Calculated properties

DFT-PBEsol run on alpha-MoSi2 (space group I4/mmm) finished: lattice constant a = 3.194 Å, lattice constant c = 7.829 Å, density = 6.325 g/cm³, mean distance to the nearest neighbour = 2.590 Å, shortest distance between two atoms = 2.584 Å; vs experiment: a = 3.206, c = 7.845 Å (C11b), density 6.24 g/cm³ (C11, tetragonal, X-ray)
DFT-PBEsol run on PdTe2 (space group P-3m1) finished: lattice constant a = 4.034 Å, lattice constant c = 5.086 Å, density = 8.376 g/cm³, mean distance to the nearest neighbour = 2.697 Å, mean distance from Te to its 3 nearest neighbours = 2.697 Å; vs experiment: a = 4.037, c = 5.132 Å (merenskyite), density 8.29 g/cm³ (CdI2 type, polycrystal)
DFT-r2SCAN run on TiMoN2 (space group P3m1) finished: lattice constant a = 2.870 Å, lattice constant c = 11.08 Å
PBE+D3(BJ) run on Ga8TeSe7 (space group P3m1) finished: lattice constant a = 3.819 Å, lattice constant c = 32.02 Å
r2SCAN+D3(BJ) run on TaW3S8 (space group Pmm2), In_W center (site 3 of 3), 1 of 6 replaced finished: lattice constant a = 3.281 Å, lattice constant b = 12.19 Å, lattice constant c = 5.692 Å, mean distance from the doped site to its 6 nearest neighbours = 2.555 Å, change in volume per atom = 4.035 %
DFT-PBEsol run on Li4NiHg2Sn (space group R3m), Cu substituting for Ni, 1 in 4 finished: lattice constant a = 4.470 Å, lattice constant c = 22.46 Å, mean distance from the doped site to its 8 nearest neighbours = 2.699 Å, change in volume per atom = 0.684 %
r2SCAN+rVV10 run on CrSBr (space group Pmmn) finished: lattice constant a = 3.527 Å, lattice constant b = 4.744 Å, lattice constant c = 7.961 Å, density = 4.087 g/cm³, mean distance to the nearest neighbour = 2.428 Å, mean spacing of the layers = 7.961 Å; vs experiment: a = 3.511, b = 4.746, c = 7.916 Å (orthorhombic layered, 10 K, quoted from earlier measurement, on the paper's own axes), density 4.148 g/cm³ (single crystal, 100 K, X-ray density, single-crystal X-ray diffraction)
rev-vdW-DF2 run on WMoSe4 (space group P-3m1) finished: lattice constant a = 3.303 Å, lattice constant c = 26.11 Å